Calculated properties

Q: What does DFT (PBEsol) give for Ti2TaMo3 (space group P3m1) (remark: without LO-TO splitting)?
A: The top optical phonon is 294 cm-1.

Q: What does DFT (r2SCAN) give for Ta3Ti3N4 (space group P4mm)?
A: The volume is 11.8 Å³/atom.

Task: estimate the PBEsol+U result for Y3AuZn2 (space group P-3m1).
Answer: density of states within about 0.4 eV of the Fermi level 0.820 states/eV per atom

Q: What does DFT (r2SCAN) give for MnAu5 (space group P-62m) (pressure: 3 GPa)?
A: The density of states within about 0.2 eV of the Fermi level is 0.335 states/eV per atom, the spin polarisation near the Fermi level is -20.51 % and the largest spin moment on one atom is 4.402 μB.

Q: What does DFT-LDA give for CsAgBr2 (space group R-3m)?
A: The energy of formation is -1.40 eV/atom.

Q: What does rigid-ion Morse (force field) give for SnGeSiO6 (space group P312) (-1.5% biaxial strain in the (0001) plane)?
A: The energy relative to the unstrained cell is 7.758 meV/atom and the mean in-plane stress, positive in tension is -8.552 GPa.

Q: What does DFT (PBEsol) give for BaPt2In2 (space group I4/mmm)?
A: The energy of formation is -0.66 eV/atom.

Q: What does hybrid DFT (HSE06) give for Li2RaGeSe4 (space group I-42m) (-0.8% isotropic strain within the (001) plane) (remark: without LO-TO splitting)?
A: The top optical phonon is 300 cm-1.

Q: What does GFN1-xTB (tight binding) give for dhcp Pd (space group P63/mmc) (+1.6% uniaxial strain along [11-20])?
A: The volume is 15.9 Å³/atom.
In experiments on unstrained Pd (Fm-3m), the volume is 14.75 Å³/atom (diffraction).

Q: What does EV93 give for BaGeF4 (space group Amm2)?
A: The mean electron mass is 0.68 m_e.

Task: estimate the DFT (r2SCAN) result for CsMg4Sb3 (space group P4/mmm) (pressure: 2 GPa) (remark: without LO-TO splitting).
Answer: top optical phonon 289 cm-1

Q: What does M11-L give for GaAl3N3P (space group Cm) (+3% isotropic strain within the (010) plane)?
A: The density of states within about 0.2 eV of the Fermi level is 0.064 states/eV per atom.

Task: estimate the BEEF-vdW result for BaAg3Si (space group R3m).
Answer: calculated band gap 0.00 eV

Q: What does DFT (PBEsol) give for ZnAl2Se4 (space group I-42m) (-1% isotropic strain within the (110) plane)?
A: The lowest optical phonon at the zone centre (negative if imaginary) is 84.51 cm⁻¹.

Task: estimate the DFT (PBEsol) result for Ti6TaMoGe4 (space group C2/m).
Answer: volume 15.4 Å³/atom

Q: What does DFT-LDA give for Sc6CuAuIn4 (space group I4/mmm)?
A: The density of states within about 0.4 eV of the Fermi level is 0.868 states/eV per atom.